SiSn (Cm) / PET-OMat-S (machine-learned potential) / E_form 0.13 eV per atom
Hf3ZrO8 (P-4m2) / HSE06@PBE / calculated Eg (direct) 6.464 eV
CrMnTe2 (Imm2) / MACE-MPA-0 (machine-learned potential) / volume per atom 23.4 Å3/atom
Al₂PCl (R3̄m, no. 166), lattice fixed to that of In₂PCl / AM05 / calculated Eg 0.00 eV
NaBrF (I4/mmm, no. 139) / DFT (LDA) / volume per atom 17.8 Å3/atom
CuBiNCl (R3m, no. 160) / rev-vdW-DF2 (remark: doubtful) / me* 0.30 m_0
2H-tungsten(IV) selenide (P6₃/mmc, no. 194), +1.2% biaxial strain parallel to (0001) / PBE+D3(BJ) / (0001) out-of-plane strain -0.449 %
Ge₂BiSbTe₅ (P1, no. 1), ordered P1 structure with 56% unlike-atom pairs / DFT-PBEsol / volumetric mass density 6.678 g/cm3 / average nearest-neighbor distance ⟨dNN⟩ 2.851 Å / a-axis length 7.392 Å / lattice parameter b 7.455 Å / lattice constant c 11.23 Å
ordered Ge₀.₁₂₅Si₀.₈₇₅ (P4̄3m, no. 215), uniaxial ε_[111] = +2%, ε⊥ = 0 / GFN1-xTB (tight binding) (remark: without LO-TO splitting) / ω_max(Γ) 426 cm-1
Zr₂HfO₆ (P3̄m1, no. 164), P = 10 GPa / AM05 / me* 0.81 m_0
As₂Se₃ (diarsenic triselenide), freestanding sheet / PBE+D3(BJ) / electron affinity χ 4.33 eV
Ta₄B₃ (R3m, no. 160) / PET-OMAD-S (machine-learned potential) / elastic constant C44 45.52 GPa / ν (Hill average) 0.352 / polycrystalline longitudinal elastic wave velocity vl 4.802 km s⁻¹ / polycrystalline transverse sound velocity 2.293 km s⁻¹ / Debye temperature ΘD from the average sound velocity 325.9 K
YSc₄GaN₆ (P4mm, no. 99) / DFT-PBE (remark: doubtful: the gap is so narrow that the bands may be crossed or inverted) / calculated Eg (direct) 0.077 eV
ordered PtSi₀.₂₅Ge₀.₇₅ (Pm, no. 6) / PET-OMat-S (machine-learned potential) (remark: without LO-TO splitting) / ω_max(Γ) 332 cm-1
Mn₆InSb (P6̄m2, no. 187), opposite spins on successive (0001) layers / DFT (LDA) / near-Fermi-level density of states (DOS, window half-width ≈ 0.2 eV) 0.813 states/eV per atom / degree of spin polarisation around EF -18.14 % / max. atomic spin moment ms 1.901 Bohr magnetons
BiTi₂SbO₆ (Cm, no. 8) / PET-OMat-S (machine-learned potential) / min. optical phonon freq. at Γ (imag. as negative) 37.63 cm-1
TiC (titanium(IV) carbide) (P6₃/mmc, no. 194), -2% biaxial strain parallel to (101̄0) / GFN1-xTB (tight binding) / volume per atom 11.5 Å3/atom [expt.: unstrained TiC (Fm-3m): volume 10.13 Å³/atom (diffraction)]
LaBiAl₂O₆ (R32, no. 155), -0.75% biaxial strain parallel to (0001) / DFT-PBE / calculated Eg (direct) 2.845 eV
MgY2NiLi (Cmmm) / revPBE / volume per atom 23.8 Å3/atom
V₆BC₃ (Amm2, no. 38) / PET-OMAD-S (machine-learned potential) / min. optical phonon freq. at Γ (imag. as negative) 237.2 cm-1
YRh₃C (Pm3̄m, no. 221) / DFT-PBEsol / min. optical phonon freq. at Γ (imag. as negative) 117.0 cm-1
CoCu (P3m1), +1% biaxial strain in the (0001) plane / AM05 / near-Fermi-level density of states (DOS, window half-width ≈ 0.2 eV) 0.846 states/eV per atom / degree of spin polarisation around EF -59.68 % / max. atomic spin moment ms 1.654 Bohr magnetons
cubic SrTiO3 (Pm-3m) / SevenNet-0 (machine-learned potential) / modulus of rigidity (Hill average) 98.94 GPa / Young's modulus E in the Hill approximation 247.8 GPa / elastic constant C11 302.1 GPa / elastic constant C12 99.18 GPa / elastic constant C44 97.28 GPa / ν (Hill average) 0.252 [expt.: shear modulus 115 GPa, Young's modulus 285 GPa, C11 316 GPa (cubic, single crystal, 298 K, adiabatic), C12 100.64 GPa (cubic, single crystal, 298 K), C44 123.6 GPa (single crystal, 293 K, ultrasonic), Poisson's ratio 0.23]
4H-carborundum, -1.2% biaxial strain parallel to (0001) / DFT-PBE / εs 10.4 [expt.: unstrained SiC (4H, P63mc): static permittivity 9.66 (300 K)]
LaLuO3 (P3m1), +2.4% biaxial strain in the (0001) plane / DFT-PBE / a-axis length 3.854 Å / lattice constant c 5.837 Å / volumetric mass density 8.001 g/cm3 / average nearest-neighbor distance ⟨dNN⟩ 2.286 Å / shortest La–neighbor distance in the first coordination shell 2.381 Å / (0001) out-of-plane strain -2.650 %
ZrTi4N5 (I4/m), -4.5% uniaxial strain along [100] / DFT-PBEsol / near-Fermi-level density of states (DOS, window half-width ≈ 0.2 eV) 0.400 states/eV per atom / energy relative to the unstrained structure 35.12 meV/atom / stress along the uniaxial loading direction (positive for tension) -26.39 GPa
In₂AlSb₃ (I4̄m2, no. 119) / DFT-PBE / bulk modulus B0 41 GPa
θ-dinickel silicide, P = 15 GPa / DFT-PBEsol / volume per atom 10.0 Å3/atom [expt.: Ni2Si (P63/mmc) at ambient pressure: volume 10.22 Å³/atom (diffraction)]
NbO2 (I41/amd), -1.5% biaxial strain in the (001) plane / WC / calculated Eg 0.00 eV [expt.: unstrained NbO2 (I41/a): band gap 0.88 eV]
ordered AlTe₀.₅Se₀.₅ (P3m1, no. 156) / DFT (LDA) / me* 0.44 m_0
alpha-elemental tin, +1.5% biaxial strain parallel to (001) / DFT (r2SCAN) / volumetric mass density 5.481 g/cm3 / average nearest-neighbor distance ⟨dNN⟩ 2.859 Å / shortest Sn–neighbor distance in the first coordination shell 2.859 Å / distance from tin to the furthest atom in its first coordination sphere 2.859 Å / (001) out-of-plane strain -1.418 % [expt.: unstrained Sn (grey, diamond, Fd-3m): density 5.75 g/cm³ (298 K)]
spinel-type Fe₂AlO₄ / DFT-PBEsol (remark: doubtful) / near-Fermi-level density of states (DOS, window half-width ≈ 0.4 eV) 0.390 states/eV per atom / degree of spin polarisation around EF -83.57 %